First-principles data

PBEsol run on (001) FeSi-type rhodium germanide surface, 9.7 Å thick layer finished: work function φ = 4.57 eV
PBEsol run on (110) TlMgLi2 surface (Fm-3m), 7.1 Å thick layer finished: mean nearest-neighbor separation = 2.825 angstrom, extent of the slab's atomic coordinates along the surface normal = 5.134 angstrom, separation of the closest pair of atoms = 2.799 angstrom
PBE run on (100) VTiO4 surface (Cmmm), 6.4 Å thick layer finished: magnetic moment per atom = 0.17 Bohr magnetons per atom
r2SCAN run on (010) SnMgO2 surface (P21/m), 5.3 Å thick layer (remark: doubtful: it includes the strain energy of another functional's geometry) finished: surface energy γ = 0.95 J/m^2
r2SCAN run on SnGeSi4O12 (C2) finished: mixing energy relative to GeSi2O6 and SnSi2O6 in the C2 structure = 4.223 meV/atom
PBE run on PtNiO4 (P2/m), isolated sheet, 1L nanosheet (remark: doubtful: it includes the strain energy of another functional's geometry) finished: formation enthalpy = -0.56 eV atom⁻¹
PBE+D3(BJ) run on Zn2NCl (R3m) finished: a-axis length = 3.442 angstrom, length of lattice vector c = 19.32 angstrom, theoretical density = 4.527 g/cm3, mean nearest-neighbor separation = 2.048 angstrom, average layer-to-layer distance = 6.442 angstrom
WC run on PtNiGe2 (Pmn21), (100) surface, 5.4 Å film finished: density of states within about 0.2 eV of the Fermi energy = 0.541 states/eV per atom
PBEsol run on NiAgCu2 (I-4m2), (100) surface, 5.5 Å film finished: surface energy γ = 1.75 J/m^2
PBE run on PdSeS (P212121) (remark: doubtful: it includes the strain energy of another functional's geometry) finished: formation enthalpy = -0.25 eV atom⁻¹
PBE run on PtNiCo5Fe7 (Amm2) finished: average distance between Pt and its 14 nearest neighbours = 2.752 angstrom
PBE run on Al2SbP (P-4m2), point defect V(Sb)^{×}, 32-atom cell, chemical potentials of the pure elements finished: E_f = 2.30 eV
PBE run on SnGe2Si3N8 (Pm), neutral Si vacancy (site 1 of 3), 28-atom cell finished: average nearest-neighbor outward relaxation at the defect site = -0.373 angstrom, maximum host-atom displacement Δr_max = 1.644 angstrom
LDA run on GaInAsSb (R3m), point defect P(As), (0001) biaxial strain ε∥ = +1.5% (ordered-cell indexing), 1 of 7 sublattice sites finished: energy of substitution = 0.18 eV
PBEsol run on SnSi2Ge3 (P3m1), point defect Sn(Si)^{×} (site 2 of 2), 24-atom cell, chemical potentials of the pure elements finished: E_f = 0.08 eV
PBEsol run on 1T-platinum ditelluride finished: a-axis length = 4.038 angstrom, length of lattice vector c = 5.108 angstrom, theoretical density = 10.37 g/cm3, mean nearest-neighbor separation = 2.692 angstrom, separation of the closest pair of atoms = 2.692 angstrom; vs lab value: a = 4.01, c = 5.201 Å (CdI2 type), density 9.8 g/cm³ (CdI2 type, single crystal, slightly Pt-deficient, trace S, hydrostatic weighing)
HSE06@PBE run on (100) HInO2 surface (Pmn21), 6.6 Å thick layer finished: calculated VBM–CBM gap = 3.39 eV; vs lab value: HInO2 (Pmn21): optical gap 3.7 eV (at an unstated temperature, by diffuse reflectance, on a powder)
PET-OMat-S (machine-learned potential) run on SiC (silicon carbide) (Imm2), point defect V(C)^{×} (site 2 of 3), in the silicon-rich limit, using a cell of 30 atoms finished: E_f = 2.61 eV
PW91 run on Pb5Zr3Ti2O15 (PZT 60/40) (Cm), point defect Ga(Pb) (site 3 of 5), 1 out of 5 finished: cell spin magnetic moment = 1 μ_B, maximum atom-resolved spin moment = 0.581 μ_B
HSE06@PBE run on (110) Pb2TeS surface (P4/mmm), 6.3 Å thick layer finished: ionization potential (IP) = 4.74 eV
PBEsol run on TaN (tantalum nitride) (P-3m1), point defect V(Ta)^{×}, in the nitrogen-rich limit, using a cell of 36 atoms finished: E_f = 0.47 eV
PBEsol run on ScAlTaNbO8 (P2) finished: average distance between Sc and its 6 nearest neighbours = 2.081 angstrom, average distance between Al and its 6 nearest neighbours = 1.941 angstrom
r2SCAN run on CaN2 (calcium diazenide) (I4/mmm) finished: density of states within about 0.4 eV of the Fermi energy = 0.455 states/eV per atom
LAK run on Bi2Sb4Te9, isolated sheet finished: conduction band minimum below the vacuum level = 4.14 eV